DFT results

When CuMg2AlTe4 (space group I-4) is calculated with r2SCAN+rVV10, the heat of formation is -0.7 eV/atom.
We ran DD-RSH-CAM with spin-orbit coupling on NaCdBS3 (space group Cc) and found that its theoretical difference between the lowest direct and fundamental band gaps (E_dir − E_g) in DD-RSH-CAM is 0.28 eV.
We ran HSE06 on LaNbO3(TeO3) (space group P-1) and found that its theoretical minimum direct energy gap is 4.98 eV, its theoretical fundamental gap including spin–orbit effects is 4.91 eV, its density is 5.79 g/cm^3 and its energy above the convex hull of competing phases is -8 meV atom⁻¹.
When the lanthanum nickel hafnium oxide La2NiHfO6 (space group P21/c) is calculated with r2SCAN+U, the maximum local magnetic moment is 1.71 Bohr magnetons, the magnetisation μ_0M is 0.00 T and the FM stabilisation energy against the most favourable competing order is -3 meV per magnetic atom.
We ran r2SCAN on beta-FeP4(110) (nonmagnetic calculation) (remark: may be polar) and found that its surface energy σ is 1.4 J/m².
When GeSi6Se12S2 (space group I-4) is calculated with r2SCAN, the bulk modulus B_0 is 6 GPa.
We ran r2SCAN+rVV10 on the cesium rubidium indium antimonide CsRbInSb2 (space group Pnma) and found that its Debye velocity v_D is 1.31 km/s, its maximum speed of sound in any direction is 2.45 km/s, its speed of the slowest acoustic mode in its slowest direction is 1.03 km/s, its polycrystalline acoustic impedance is 9.9 MRayl and its minimum lattice thermal conductivity at 300 K (Cahill model) is 0.20 W/mK.
We ran r2SCAN on the (110) face of Ba3Ag4Ga4 intermetallic (space group Immm) and found that its work function Φ is 2.7 eV.
When LiAl2B4N (space group R-3m) is calculated with r2SCAN, the heat of formation is -0.4 eV/atom.
When LuNbO3 (space group Pnma) is calculated with r2SCAN, the theoretical E_P at the smallest direct gap is 0.00 eV.
We ran r2SCAN on the yttrium selenide Y3Se4 (space group Cmmm) and found that its density is 5.12 g/cm^3, its energy above the convex hull of competing phases is -2 meV atom⁻¹, its E_coh is 5.38 eV/atom and its total DOS at the Fermi energy is 0.25 per eV per atom.
We ran r2SCAN on Na2In2Bi2Sb5As (space group Pm) and found that its κ_ph,a (300 K, r2SCAN BTE) is 0.75 W/mK, its lattice thermal cond. κ_latt ∥ b (T = 300 K, r2SCAN, Boltzmann eq.) is 1.68 W/mK, its lattice thermal conductivity κ_L in the c direction at 300 K from the phonon BTE with the r2SCAN functional is 0.36 W/mK, its mean free path above which phonons carry half of the heat at 300 K (Boltzmann transport, r²SCAN) is 14.1 nm, its average lattice thermal conductivity κ_L at 300 K without isotope scattering (Boltzmann transport equation, r2SCAN) is 0.94 W/mK and its 4-phonon to total scattering rate ratio for heat-carrying modes (phonon BTE, r2SCAN, 300 K) is 15.5 %.
We ran HSE06 with spin-orbit coupling where it matters, over all directions on InAsS3 (space group Pnma) (carriers: electrons) and found that its CBM effective mass is 0.43 mₑ.
We ran r2SCAN on the (100) surface of K2Be2Si3O9 (space group P21/c) and found that its surface energy σ is 0.4 J/m².
We ran r2SCAN+rVV10 on zinc-blende CdS (space group F-43m) and found that its density is 4.80 g/cm^3, its energy above the convex hull of competing phases is -394 meV atom⁻¹ and its E_coh is 2.97 eV/atom. Experimentally, it has a density of 4.826 g/cm³ (sphalerite). Experimentally, CdS (P63mc) has a cohesive energy of 2.84 eV per atom (heats of formation).
We ran the Bethe-Salpeter equation (on r2SCAN's bands, from G0W0's gap) on Dy4Mg2ZrGeO12 (space group P-1) (gap: G0W0) (remark: 4f levels left out) and found that its theoretical energy of the lowest optically active exciton (with E_g from G0W0) is 6.04 eV.
We ran r2SCAN+rVV10 on CaAlGeN3 (space group Cc) and found that its heat of formation is -1.1 eV/atom.
We ran r2SCANh on CdTiO3 (space group Pmc21) (remark: without LO-TO splitting) and found that its highest Γ-point phonon frequency is 803 1/cm. In experiments on CdTiO3 (R-3), the highest zone-centre phonon is 694 cm⁻¹ (powder, Raman spectroscopy).
When NaBaAgSiTe4 (space group I-4) is calculated with r2SCAN, the density is 4.97 g/cm^3, the energy above the convex hull of competing phases is 14 meV atom⁻¹ and the E_coh is 3.31 eV/atom.
We ran r2SCAN on PtSbAs (space group P213) (temperature: 300) and found that its κ_L along the highest-κ direction at 300 K (r2SCAN, BTE) is 17.99 W/mK, its average lattice thermal conductivity κ_L at 300 K without isotope scattering (Boltzmann transport equation, r2SCAN) is 18.13 W/mK, its 4-phonon to total scattering rate ratio for heat-carrying modes (phonon BTE, r2SCAN, 300 K) is 2.7 %, its mean free path above which phonons carry half of the heat at 300 K (Boltzmann transport, r²SCAN) is 140.7 nm, its κ_ph,a (300 K, r2SCAN BTE) is 17.99 W/mK and its lattice thermal cond. κ_latt ∥ b (T = 300 K, r2SCAN, Boltzmann eq.) is 17.99 W/mK.
When CaCo2GeO6 (space group R-3) is calculated with r2SCAN+rVV10, the shear modulus of elasticity is 78 GPa and the E is 196 GPa.
When ilmenite-type MgGeO3 (space group R-3) is calculated with DD-RSH-CAM with spin-orbit coupling, the theoretical band-gap energy is 7.7 eV. As measured, MgGeO3 (Pbca) has an optical gap of 5.68 eV (polycrystal, 295 K, diffuse reflectance).
We ran PBEsol on Na3LaTa4O12 (space group Im-3) and found that its shear modulus of elasticity is 95 GPa and its E is 235 GPa.
When La2(SeO3)3 (space group Cc) is calculated with r2SCAN, the mean atomic volume is 15 Å3/atom. Measurements on La2(SeO3)3 (Pnma) find a volume of 15.13 Å³/atom (300 K, diffraction).